DFT results

BaSrMg4 (Imm2)
functional: PBEsol
remark: without LO-TO splitting
top optical phonon: 213 cm-1

Nb2AsP (R3m, #160), in the Hf2AsP lattice
functional: HSE06
density of states within about 0.2 eV of the Fermi level: 0.732 states/eV per atom
mean Fermi velocity: 4.926 10⁵ m/s

AgPtSb (F-43m), on the lattice of CuPtSb
functional: LDA
density of states within about 0.2 eV of the Fermi level: 0.429 states/eV per atom
mean Fermi velocity: 9.360 10⁵ m/s

Y2CuZnAs2O2 (P-4m2, #115), under biaxial strain of +1.6% in the (110) plane
functional: r2SCAN+D3(BJ)
volume: 16.8 Å³/atom

Mo2TiSi3 (Amm2, #38)
functional: r2SCAN+SOC
volume: 14.2 Å³/atom

V8Pt (I4/mmm, #139)
functional: r2SCAN
volume: 13.4 Å³/atom

NbAu2 (P6/mmm, #191), external pressure of 12 GPa
functional: vdW-DF-cx
volume: 16.1 Å³/atom
experimental value: NbAu2 (P6/mmm) at ambient pressure: volume = 16.89 Å³/atom (diffraction)

AgRh4Ti5 (P4/mmm)
functional: r2SCAN
volume: 15.2 Å³/atom

ZrTa2Rh9 (P-3m1, #164)
functional: LDA
remark: doubtful: it includes the strain energy of another functional's geometry
energy of formation: -0.65 eV/atom

NiRhAl2 (I-4m2, #119)
functional: rVV10
volume: 13.4 Å³/atom

In2SnI4 (C2/m, #12), external pressure of 1.5 GPa
functional: HSE06
calculated smallest direct gap: 1.020 eV

AgZnInTe2Se (P1, #1)
functional: HSE06
calculated band gap: 0.98 eV

Mo2IrRh (P4/mmm, #123), under biaxial strain of +2.4% in the (001) plane
functional: HSE06
remark: doubtful: differences from other cells or methods may come from unequal k-meshes, smearings or other settings; without LO-TO splitting
top optical phonon: 189 cm-1

Cr2Mn (Cmcm, #63), under biaxial strain of -1.6% in the (010) plane
functional: PBEsol+DMFT
largest lasting moment of a d shell in the paramagnet: 0.370 μB
largest instantaneous moment of a d shell: 1.979 μB
mass enhancement of the quasiparticles: 1.358

LaZr2N3 (I4/mmm)
functional: MACE-MPA-0 (machine-learned potential)
elastic constant C44: 86.56 GPa
Poisson's ratio (Hill average): 0.268
longitudinal speed of sound in a polycrystal: 6.550 km/s
transverse speed of sound in a polycrystal: 3.686 km/s
elastic Debye temperature: 503.8 K

MgCd2Hg3Te6 (P3m1, #156)
functional: PET-MAD-S 1.6+D3(BJ) (machine-learned potential)
bulk modulus: 40 GPa

CsVOBrCl3 (P1, #1), biaxially strained by +2% in the (100) plane, cell otherwise fixed
functional: AM05
calculated band gap: 0.94 eV

Mg2STe (P3m1)
functional: PET-MAD-S 1.6 (machine-learned potential)
remark: without LO-TO splitting
top optical phonon: 388 cm-1

HfZrTi2Ni4Ge4 (Pm, #6)
functional: r2SCAN
lowest optical phonon at the zone centre (negative if imaginary): 112.9 cm⁻¹

PtAg2Cu3 (P-6m2, #187)
functional: HSE06
bulk modulus: 129 GPa

Ca4PCl5 (C2/m, #12), in the Ca4PBr5 lattice
functional: DD-RSH-CAM
calculated band gap: 4.39 eV

ZnAl2S4 (R-3m, #166)
functional: LDA
volume: 19.2 Å³/atom
experimental value: ZnAl2S4 (Fd-3m): volume = 17.88 Å³/atom (diffraction)

Al5P3Sb2 (R3m, #160)
functional: HLE17
hole mass (harmonic mean over directions): 0.330 m_e

Ga2BP3 (Imm2)
functional: HSE06
volume: 17.0 Å³/atom